SrLiBi (P-6m2, no. 187)
functional: WC
calculated electronic band gap: 0.20 eV

Na₂Li₂PtO₄ (C2/m, no. 12)
functional: r2SCAN
electron effective mass m*: 2.04 m_0

TiPdPb (F-43m)
functional: GLLB-SC
calculated electronic band gap: 0.42 eV

zinc-blende BeSe (F-43m), -2.4% biaxial strain in the (111) plane
functional: CAM-B3LYP
calculated lowest direct band-gap energy E_dir: 8.359 eV
elastic strain energy: 15.12 meV per atom
⟨σ_∥⟩ (tension positive): -5.422 GPa
observed: unstrained BeSe (zincblende, F-43m): smallest direct gap 5.5 eV (direct gap at zone centre)

PdCuZn₂ (Pmmn, no. 59)
functional: AM05
mean density of states in a window of roughly ±0.4 eV centred on E_F: 0.298 states/eV per atom

HfNi₆Al (P-6m2, no. 187)
functional: MACE-MPA-0 (machine-learned potential)
remark: without LO-TO splitting
maximum zone-center phonon frequency (no LO-TO splitting): 267 cm⁻¹

AgGaSiSe₄ (I-4, no. 82)
functional: HSE06
calculated lowest direct band-gap energy E_dir: 2.818 eV

BiSbSe₃ (Pmn2₁, no. 31)
functional: LDA
calculated electronic band gap: 0.76 eV

Zr₄Ga₃Si₅ (Cm, no. 8)
functional: PBEsol
mean density of states in a window of roughly ±0.4 eV centred on E_F: 0.361 states/eV per atom
Hill-averaged shear modulus G_H: 91.18 GPa
E_VRH: 220.7 GPa
Poisson's ratio from the Hill-averaged bulk and shear moduli: 0.210
polycrystalline longitudinal elastic wave velocity v_l: 6.513 km/s
isotropic aggregate V_S: 3.946 km/s

Mg₂SnSiO₆ (C2/m, no. 12)
functional: PET-OMAD-S (machine-learned potential)
Hill-averaged shear modulus G_H: 56.08 GPa
E_VRH: 151.3 GPa
highest phonon frequency at q = 0 for the cell used in the calculation: 729.5 cm⁻¹
Poisson's ratio from the Hill-averaged bulk and shear moduli: 0.349
polycrystalline longitudinal elastic wave velocity v_l: 6.905 km/s
isotropic aggregate V_S: 3.325 km/s

HfNiSi (I4/mmm)
functional: TM
remark: doubtful: it includes the strain energy of another functional's geometry
formation energy per atom: -0.91 eV/atom

MgPbHgSnTe₄ (P2/m, no. 10)
functional: PBEsol
Debye temperature (elastic): 166.8 K

Sc₃Ir₂Ag (P4/mmm, no. 123)
functional: MS-PBEl
formation energy per atom: -0.80 eV/atom

AuAg₂In (I4/mmm, no. 139)
functional: HISS
lowest zone-center optical phonon frequency (negative if imaginary): 73.98 cm⁻¹

Hf₂PtSe₃STe₂ (Cm, no. 8), +1% biaxial strain in the (001) plane
functional: r2SCAN+D3(BJ)
calculated electronic band gap: 0.35 eV

BaMgPO₄F (C2/c, no. 15)
functional: PBEsol0
calculated electronic band gap: 7.77 eV

SrZn2GaSi (I4mm)
functional: PBEsol
average volume per atom: 18.9 Å3/atom

CoPt2 (C2/m)
functional: AM05
magnetization M: 0.87 μ_B/atom

V₂Ag (Fmmm, no. 69)
functional: PET-MAD-S 1.6 (machine-learned potential)
average volume per atom: 14.7 Å3/atom

Cs2TlInI4 (P2/m)
functional: PBEsol
electron effective mass m*: 0.42 m_0

lithium aluminum diselenide (I-42d, no. 122)
functional: SOGGA
remark: doubtful: it includes the strain energy of another functional's geometry
formation energy per atom: -0.99 eV/atom

NbAsS (Immm), -3% uniaxial strain along [001]
functional: PBEsol
maximum distance from S to its first-shell neighbors: 2.636 Å
mean transverse strain ε_trans: 1.045 %

CaLa2TiO6 (C2/m)
functional: PBEsol
Hill-averaged shear modulus G_H: 51.05 GPa
E_VRH: 136.7 GPa
Poisson's ratio from the Hill-averaged bulk and shear moduli: 0.339
polycrystalline longitudinal elastic wave velocity v_l: 6.037 km/s
isotropic aggregate V_S: 2.981 km/s

BaLaNO (Cm, no. 8)
functional: SOGGA11
calculated electronic band gap: 1.23 eV

BaCa₂Zn (P4/mmm, no. 123)
functional: MACE-MPA-0 (machine-learned potential)
Hill-averaged shear modulus G_H: 11.37 GPa
E_VRH: 28.44 GPa
c11: 40.72 GPa
c12: 6.05 GPa
c13: 11.33 GPa
c33: 32.28 GPa

Ba₂Y₂LiAg₃ (I4mm, no. 107)
functional: SevenNet-l3i5 (machine-learned potential)
Hill-averaged shear modulus G_H: 11.78 GPa
E_VRH: 31.29 GPa
highest phonon frequency at q = 0 for the cell used in the calculation: 286.9 cm⁻¹
BaYAg₂–BaYLi₂ mixing energy (P4/mmm endmembers as reference): -27.50 meV per atom
Poisson's ratio from the Hill-averaged bulk and shear moduli: 0.329
polycrystalline longitudinal elastic wave velocity v_l: 2.937 km/s

disilver telluride (P2₁2₁2₁, no. 19)
functional: SOGGA
calculated electronic band gap: 0.00 eV
observed: Ag2Te (α, monoclinic, P21/c): band gap 0.1 eV

YGa (Cmcm, no. 63)
functional: PBEsol
formation energy per atom: -0.70 eV/atom
observed: formation enthalpy -140 kJ/mol (powder, high-temperature direct synthesis calorimetry)

RbIn4I5 (I4/m), +2.25% biaxial strain in the (001) plane
functional: HSE06
unit cell dimension a: 11.51 Å
lattice parameter c: 7.087 Å
ρ_calc: 4.169 g/cm³
average nearest-neighbor distance: 3.499 Å
shortest Rb–neighbor distance in the first coordination shell: 3.544 Å
maximum distance from Rb to its first-shell neighbors: 3.769 Å

Ag₃AuS₂ (R-3m, no. 166)
functional: LAK
formation energy per atom: -0.29 eV/atom

Mg₄NiRh (Cmmm, no. 65), -1% biaxial strain in the (010) plane
functional: r2SCAN
mean density of states in a window of roughly ±0.2 eV centred on E_F: 0.357 states/eV per atom
elastic strain energy: 1.321 meV per atom
⟨σ_∥⟩ (tension positive): -1.280 GPa

Zr₃Nb₃Ir₂ (Pmm2, no. 25), on the lattice of Ti3Nb3Ir2
functional: r2SCAN
mean density of states in a window of roughly ±0.2 eV centred on E_F: 0.706 states/eV per atom